First-principles data

## HfVSb in I4/mmm
PBEsol+DMFT results
largest long-lived d-shell local moment in the paramagnetic state: 0.253 μB
maximum equal-time d-shell moment: 1.848 μB
quasi-particle mass in units of the bare band mass: 1.229

## C14H16Cu2N8S4 in P-1
r²SCAN+D3(BJ) results
longest C bond length in the first coordination shell: 1.439 Å

## Lu2GeTe in I-42d
PET-OMat-S (machine-learned potential) results
remark: without LO-TO splitting
highest-frequency Γ mode without LO–TO splitting: 196 cm-1

## Y2Ga3 in Cmcm
PET-OMat-S (machine-learned potential) results
remark: without LO-TO splitting
highest-frequency Γ mode without LO–TO splitting: 269 cm-1

## Ba4SbTe2F in I4/mmm
PET-MAD-S 1.6+D3(BJ) (machine-learned potential) results
formation energy per atom: -2.12 eV per atom

## Ba2SrRhSe6 in Fm-3m
PBEsol+SOC results
total magnetic moment per atom: 0.02 μB per atom

## BaCoSe2O8 in R-3, spins up-up-down
LDA+U results
calculated bandgap energy: 2.42 eV

## Cs2K4I5Br in Amm2
PBEsol+D3(BJ) results
orientationally averaged effective hole mass (harmonic average): 1.194 mₑ

## CrFe5Pd2 in I4/mmm, on the lattice of CrFe5Cu2
r2SCAN results
remark: doubtful
calculated bandgap energy: 0.00 eV

## SnAt2 in P63mc
LDA results
calculated bandgap energy: 0.94 eV

## BaZnSi in P63/mmc
MACE-MPA-0 (machine-learned potential) results
second-order elastic constant C44: 25.95 GPa
isotropic Poisson ratio (VRH): 0.235
polycrystalline longitudinal elastic wave velocity vl: 4.165 km/s
polycrystalline shear wave velocity: 2.451 km/s
Debye temperature from elastic constants: 268.2 K

## Na4SrAs2 in R-3m
PET-MAD-S 1.6 (machine-learned potential) results
bulk modulus B: 29 GPa

## MnO in Cm
PBEsol results
highest spin moment of any atom: 4.034 μB
experiment: MnO (Fm-3m): ordered moment 5 μB (for Mn, neutron diffraction)

## LiTaRuSi in F-43m
SG4 results
bulk modulus B: 203 GPa

## β-HgS
r2SCAN results
reflectance R at λ = 589 nm: 26.10 %
589 nm refractive index: 2.915
optical extinction coefficient at a wavelength of 589 nm: 0.671
193 nm refractive index: 1.802
optical extinction coefficient at a wavelength of 193 nm: 1.432
experiment: refractive index 3.37 (at 589 nm, 4-coordinate polymorph)

## Ti6W5Ru in Immm
LDA results
N(E) within ~0.4 eV of EF: 1.281 states/eV per atom

## Hf3ZrCN2 in R3m
PBEsol results
remark: doubtful: the cell's symmetry or starting geometry may have kept it from a lower structure
N(E) within ~0.2 eV of EF: 0.552 states/eV per atom

## NiB2O4 in C2/c, spins up-down-up-down
HSE06 results
total magnetic moment per atom: 0.00 μB per atom

## Ti2TaC in P63/mmc, at 20 GPa
HSE06 results
calculated bandgap energy: 0.00 eV

## Y3CoZn2 in P4/mmm, at 2 GPa
r2SCAN results
remark: doubtful: the average over energy may be far from the value at the Fermi level itself, and can even change the other way
N(E) within ~0.2 eV of EF: 0.631 states/eV per atom

## Pt3Cu2Zn3 in Immm
r2SCAN results
density: 13.87 g/cc
mean nearest-neighbour distance: 2.549 Å
a-axis length: 2.908 Å
unit-cell parameter b: 4.306 Å
unit-cell edge length c: 17.37 Å
average nearest-neighbor distance at the 14-coordinate Pt site: 2.787 Å

## PbCdSn4Se6 in P2/m, at 6 GPa
mBEEF results
calculated bandgap energy: 0.00 eV

## Hf3Pd2Pb3 in P-62m
PET-MAD-S 1.6 (machine-learned potential) results
bulk modulus B: 104 GPa

## BaSnO3 in R-3, at 5 GPa
PBEsol results
calculated minimum vertical band gap: 3.194 eV
experiment: BaSnO3 (cubic perovskite, Pm-3m) at ambient pressure: smallest direct gap 3.1 eV (single crystal, optical transmission)

## Y2C3N6 in C2/m, -2.4% biaxial strain in the (001) plane
r2SCAN results
a-axis length: 13.95 Å
unit-cell parameter b: 3.684 Å
unit-cell edge length c: 5.264 Å
density: 3.672 g/cc
mean nearest-neighbour distance: 1.424 Å
d_min(C–first shell): 1.207 Å

## ordered Cs2CaCl2I0.5Br1.5 in Amm2, -1% uniaxial strain along [010]
r2SCAN results
calculated minimum vertical band gap: 5.091 eV

## ordered W0.5Mo0.5Pt in P4/mmm
MS2 results
mean atomic volume: 15.0 Å³ per atom

## ordered Ge0.5Si3.5C in Cm
PET-OMat-S (machine-learned potential) results
arithmetic mean of the Voigt and Reuss shear moduli: 74.79 GPa
E_VRH: 183.0 GPa
isotropic Poisson ratio (VRH): 0.223
calculated Vickers hardness (empirical relation): 11.29 GPa
polycrystalline longitudinal elastic wave velocity vl: 8.370 km/s
polycrystalline shear wave velocity: 4.997 km/s

## HfMo2CrN4 in P3m1
PBEsol results
total magnetic moment per atom: 0.17 μB per atom

## C9H10P2 in P21
SCAN+rVV10 results
remark: doubtful: it includes the strain energy of another functional's geometry
formation energy per atom: 0.07 eV per atom

## Rb3K2HgSb2 in R-3m
PET-OMAD-S (machine-learned potential) results
formation energy per atom: -0.37 eV per atom

## wurtsalt ZnZrN2 in P3m1
BLYP results
mean atomic volume: 13.0 Å³ per atom